Al$_3$PAs$_2$ in Imm2, +2% uniaxial strain along [100], other dimensions held by SCAN => calculated smallest direct gap 2.000 eV
Hf$_2$Se$_3$S, freestanding sheet by PBE0@PBE => calculated smallest direct gap 2.079 eV
ScInN2 in P4/mmm, +1% uniaxial strain along [001], other dimensions held by DFT (LDA) => calculated smallest direct gap 1.003 eV
HfMgO$_3$ in R3m by hybrid DFT (HSE06) => calculated smallest direct gap 4.118 eV
NbNaO$_3$ in R3c by DFT (PBE) => calculated smallest direct gap 2.832 eV; vs expt.: NbNaO3 (Pbcm): smallest direct gap = 4.45 eV (295 K, spectroscopic ellipsometry)
VTa$_3$O$_{10}$ in Pm by hybrid DFT (HSE06) => calculated smallest direct gap 3.469 eV
W$_4$S$_5$Te$_3$ in Pm, at 2 GPa by HSE06@PBE (remark: doubtful: the step to a band edge, which was taken from another method's bands, may not hold here) => calculated smallest direct gap 1.054 eV
B$_3$P$_2$Sb in P3m1 by r²SCAN+rVV10 => calculated smallest direct gap 1.694 eV